crystal; symmetry; system; method; remark; result; experiment
YPt2B; #153; Ni at the Pt position, sublattice concentration 1/18; DFT (LDA); doubtful: it includes the strain energy of another functional's geometry; ΔE_sub 1.04 eV; -
Ti3GaO; Cmcm; -; DFT (PBEsol); -; calculated energy gap 0.00 eV; band gap 0 eV (metallic, no gap)
Ca3Mg2In2; -; slab model of the (001) surface, ~10 Å thick, indexed on the ordered crystal's axes; hybrid DFT (HSE06); -; workfunction 2.48 eV; -
SrAuAg; #62; Ca at the Sr position, sublattice concentration 1/8; HISS; -; DOS within ~0.4 eV of E_F 0.292 states/eV per atom; -
K3BAs2(110) slab; #15; 6.3 Å thick film; HLE16; -; E_vac − E_VBM 3.49 eV; -
ZrTi3CrC5; #160; neutral C vacancy (site 1 of 5), 40 atoms/cell; DFT (r2SCAN); doubtful: the cells may differ in a second way, such as a distortion that only some of them made, so their differences needn't come from the stated change; largest displacement of a host atom 0.208 Å; -
TiVS4; #109; -; MACE-MPA-0 (machine-learned potential); doubtful: the cell and its end members may not have kept one structure; E_mix (ref. TiS2 and VS2, both P42/mnm) 22.49 meV per atom; -
Tl3CoCl5; #140; neutral Cl vacancy (4-fold site), 36 atoms/cell; hybrid DFT (HSE06); doubtful: the cell's symmetry or starting geometry may have kept it from a lower structure; "calculated largest energy gap near the Fermi level 3.401 eV; maximum local spin moment 2.525 μB; calculated energy gap between occupied and unoccupied states 0.000 eV"; -